Simulation summary

Task: estimate the HSE06@PBE result for bismuth antimonate (BiSbO4) (space group No. 14) (-4.5% biaxial strain in the (001) plane, other dimensions held).
Answer: calculated electronic band gap 2.8 eV

Q: What does PBE give for intermetallic RuPt2Ni (space group No. 123) (-1.2% uniaxial strain along [110])?
A: The DOS near E_F (about ±0.2 eV) is 1.613 states/eV per atom, the strain-induced change in total energy is 2.379 meV per atom and the uniaxial normal stress (compression negative) is -4.605 GPa.

Task: estimate the PBEsol result for Ta2Br (space group C2/m) (on the lattice of Ta2Cl).
Answer: DOS near E_F (about ±0.2 eV) 0.606 states/eV per atom and average Fermi velocity 4.514 10⁵ m/s

Q: What does PBE+D3(BJ) give for ZrPtS4 (space group P2/m) (+3% uniaxial strain along [010])?
A: The reciprocal of the direction-averaged inverse hole effective mass is 0.483 mₑ, the strain-induced change in total energy is 7.677 meV per atom and the uniaxial normal stress (compression negative) is 4.271 GPa.

Task: estimate the PBEsol result for As3Be2PPb2 (space group No. 160).
Answer: mean atomic volume 23 Å³/atom

Task: estimate the LDA result for inverse perovskite Ca3OSn.
Answer: mean atomic volume 21 Å³/atom
In the lab, it shows a volume of 22.59 Å³/atom (diffraction).

Q: What does PBE give for lanthanum oxyselenide (La2O2Se) (space group No. 164)?
A: The lowest q = 0 optical phonon frequency ν_opt (minus sign if imaginary) is 97.91 1/cm.

Task: estimate the PBE+D3(BJ) result for HfS2Se2Zr (space group No. 8) (+2.25% uniaxial strain along [001], other dimensions held).
Answer: calculated minimum vertical band gap 0.497 eV

Task: estimate the PBEsol result for intermetallic PtCuTi (space group No. 216) (remark: without LO-TO splitting).
Answer: top zone-centre optical mode 238 1/cm

Q: What does PBE give for RuCo2PdSi8 (ruthenium cobalt palladium silicide) (space group No. 123)?
A: The cell length a is 3.803 Å, the lattice parameter c is 11.78 Å, the crystallographic density D_x is 5.362 g/cm³, the mean distance to the closest neighbouring atom is 2.345 Å, the minimum distance from Si to its nearest neighbors is 2.297 Å and the longest Si bond length in the first coordination shell is 2.689 Å.

Q: What does PBEsol give for intermetallic W3Mo2 (space group No. 69)?
A: The mean atomic volume is 16 Å³/atom.

Q: What does PBEsol give for WMoO6 (space group P4/n)?
A: The calculated electronic band gap is 0.5 eV.

Q: What does SevenNet-0 (machine-learned potential) give for CO4Sn (space group No. 12)?
A: The lowest q = 0 optical phonon frequency ν_opt (minus sign if imaginary) is -198.2 1/cm.

Q: What does GW (G₀W₀@PBE) give for MgZnO2 (magnesium zinc oxide) (space group No. 123) (+2% uniaxial strain along [100], other dimensions held)?
A: The calculated electronic band gap is 3.4 eV.
In experiments on MgZnO2 (alloy, P63mc), the band gap is 4.5 eV (film).

Q: What does PBE give for a two-dimensional crystal of germanium monosulfide (GeS)?
A: The E_vac − E_VBM is 4.6 eV.

Task: estimate the PBEsol result for In3N2Sb (space group No. 44).
Answer: formation energy from the elements 0.1 eV atom⁻¹

Task: estimate the PBEsol result for a two-dimensional crystal of zirconium ditelluride (ZrTe2) (-0.75% biaxial strain in its plane).
Answer: WF 4.9 eV

Task: estimate the GFN1-xTB (tight binding) result for CN5Ti6 (space group No. 10) (+1.12% shear strain between [010] and [100]).
Answer: strain-induced change in total energy 0.412 meV per atom and shearing stress 1.241 GPa

Task: estimate the PBE result for AsCd2P3Sn2 (space group No. 42).
Answer: calculated electronic band gap 0.0 eV

Task: estimate the r2SCAN result for CuCdMnF6 (copper cadmium manganese fluoride) (space group No. 163).
Answer: highest spin moment of any atom 4.530 μ_B

Task: estimate the PBE result for La2Au4AgAl (space group R-3m).
Answer: DOS near E_F (about ±0.2 eV) 0.502 states/eV per atom

Q: What does PBE give for CsBiO2 (space group C2/c)?
A: The lowest q = 0 optical phonon frequency ν_opt (minus sign if imaginary) is 40.99 1/cm.

Task: estimate the r2SCAN result for TaW2Mo3C6 (tantalum tungsten molybdenum carbide) (space group No. 156) (+0.75% biaxial strain in the (0001) plane).
Answer: DOS near E_F (about ±0.4 eV) 0.272 states/eV per atom, strain-induced change in total energy 2.957 meV per atom and average in-plane stress (tensile positive) 5.897 GPa

Task: estimate the PBE+D3 result for K2PbZnAs2 (potassium lead zinc arsenide) (space group No. 187).
Answer: formation energy from the elements -0.2 eV atom⁻¹